At the r2SCAN+SOC level, Zn3AuZr4 [P4/mmm] shows an E_form of -0.37 eV atom⁻¹. According to DD-r2SCANH+SOC, AgNCO [R-3] (at p = 4 GPa) has a calculated energy band gap of 5.37 eV. According to BEEF-vdW, VTaB4 [P6/mmm] (2:2 superlattice) has a near-Fermi-level density of states (DOS, window half-width ≈ 0.4 eV) of 0.395 states/eV per atom. At the PBEsol level, AlMn2B2 MAB phase (uniaxially strained by +2% along [100], zero transverse strain) shows a magnetization M of 0.15 Bohr magnetons per atom. According to rVV10, GaBi3Se6 [R3m] (remark: doubtful: the gap is so narrow that the bands may be crossed or inverted) has a calculated minimum direct band gap of 0.342 eV. At the r2SCAN+D3(BJ) level, Mo3WS4Se2Te2 [P3m1] shows an E_form of -0.72 eV atom⁻¹. In experiments on Al2GaN3 (alloy, P63mc), the refractive index is 2.211 (film, along c, prism coupling at 632.8 nm). At the PBEsol level, Al2GaN3 [Imm2] ([001] axis strained uniaxially by +1.5%) shows a minimum optical phonon frequency ω_min at the Γ point (imaginary modes negative) of 207.5 1/cm, a ⟨ε_∞⟩ of 5.000 and an isotropically averaged refractive index n(λ → ∞) of 2.236. At the HLE17 level, AgScSrSe3 [Cmcm] shows a calculated minimum direct band gap of 1.427 eV. According to MACE-MPA-0 (machine-learned potential), hexagonal Gd2O3 [P-3m1] has a minimum optical phonon frequency ω_min at the Γ point (imaginary modes negative) of 90.90 1/cm. According to LDA, HgMgSe2 [I-42d] ([001] axis strained uniaxially by -1%) has a strain-induced change in total energy of 0.187 meV atom⁻¹ and a σ_uniaxial (tensile > 0) of -0.208 GPa. At the r2SCAN level, CuPd2Mg [P4/mmm] shows a resistivity–mean free path product in the basal plane of 14.56 10⁻¹⁶ Ω m² and a c-axis resistivity–mean free path product of 19.44 10⁻¹⁶ Ω m². According to sX-LDA, ZnAu2Sc2In3 [P-4m2] has a calculated energy band gap of 0.00 eV.